First-principles data

ZrTi2CuIn2 (No. 139) / PET-OMat-S (machine-learned potential) / formation energy from the elements: -0.16 eV per atom
Ti2C (Fd-3m) / r2SCAN / formation energy from the elements: -0.79 eV per atom
WRu (No. 131) / r2SCAN / volumetric mass density: 15.72 g/cc / average nearest-neighbor distance: 2.525 Å / cell length a: 4.970 Å / lattice parameter c: 4.873 Å / mean Ru-site bond distance (CN = 14): 2.866 Å
K2SbBr5 (No. 5) / LDA / calculated Eg^dir: 1.802 eV
Hf4InAl (No. 187) / MACE-MPA-0 (machine-learned potential) / bulk modulus B0: 116 GPa
AgCd2AlS4 (No. 121) / AM05 / formation energy from the elements: -0.63 eV per atom
Hg3TeS2 (No. 5), on the lattice of Cd3TeS2 / PET-OMat-S (machine-learned potential) (remark: without LO-TO splitting) / highest Γ-point phonon frequency: 308 cm⁻¹
SnPb3S8 (No. 148) / HSE06 / calculated band gap: 0.94 eV
TaCoIr2 (No. 119) / r2SCAN / cell length a: 3.802 Å / lattice parameter c: 7.739 Å / volumetric mass density: 18.54 g/cc / average nearest-neighbor distance: 2.688 Å
CuAu-ordered copper thiogallate (No. 115) / PET-OMAD-S+D3(BJ) (machine-learned potential) / bulk modulus B0: 92 GPa [measured: CuGaS2 (I-42d): bulk modulus 96 GPa]
SrCo2B2N (No. 139), at 5 GPa / HSE06 / min. optical phonon freq. at Γ (imag. as negative): 162.8 cm⁻¹
Ta2W3Ru4 (No. 164) / PBEsol (remark: doubtful) / density of states within about 0.2 eV of the Fermi energy: 1.137 states/eV per atom
Zn3Se2Te (No. 44) / PBEsol / directional harmonic mean hole mass ⟨1/mh*⟩⁻¹: 0.204 m0 / arithmetic mean of the Voigt and Reuss shear moduli: 27.05 GPa / Hill-averaged Young's modulus: 70.45 GPa / Poisson's ratio νH in the Hill approximation: 0.302 / polycrystalline longitudinal elastic wave velocity vl: 4.154 km s⁻¹
Ag2Ga2SeSTe2 (C2), +0.5% biaxial strain in the (001) plane / HSE06 / atomic volume: 27.1 Å³ per atom
CaPdSn (P4/nmm) / SevenNet-l3i5 (machine-learned potential) / elastic constant C44: 8.67 GPa / Poisson's ratio νH in the Hill approximation: 0.370 / polycrystalline longitudinal elastic wave velocity vl: 3.076 km s⁻¹ / speed of sound (shear waves, polycrystal): 1.396 km s⁻¹ / elastic Debye temperature θD: 160.3 K
Ru5Al3 (No. 187) / PBEsol / atomic volume: 14.0 Å³ per atom
LaGdLu2Co4Si4 (No. 44) / HISS (remark: doubtful: the cell isn't fully relaxed) / atomic volume: 18.4 Å³ per atom
Ag4CdN2 (R-3m) / rMS-RPBEl (remark: doubtful: it includes the strain energy of another functional's geometry) / formation energy from the elements: 1.04 eV per atom
Ga4AlP2Sb3 (No. 160), on the lattice of Ga4AlP2As3 / PBEsol / density of states within about 0.2 eV of the Fermi energy: 0.054 states/eV per atom
MgCdTeS (No. 6) / r2SCAN / static dielectric constant κ: 8.1
Rh3Al (No. 221), on the lattice of Rh3Ga / r2SCAN / ρ(300 K): 19.8 micro-ohm cm
LiYS2 (No. 164) / r2SCAN / calculated band gap: 2.37 eV
RbIrSe2 (No. 166) / LDA / electron effective mass m*: 0.27 m0
RbAsH (No. 2) / SOGGA11-X / calculated band gap: 2.39 eV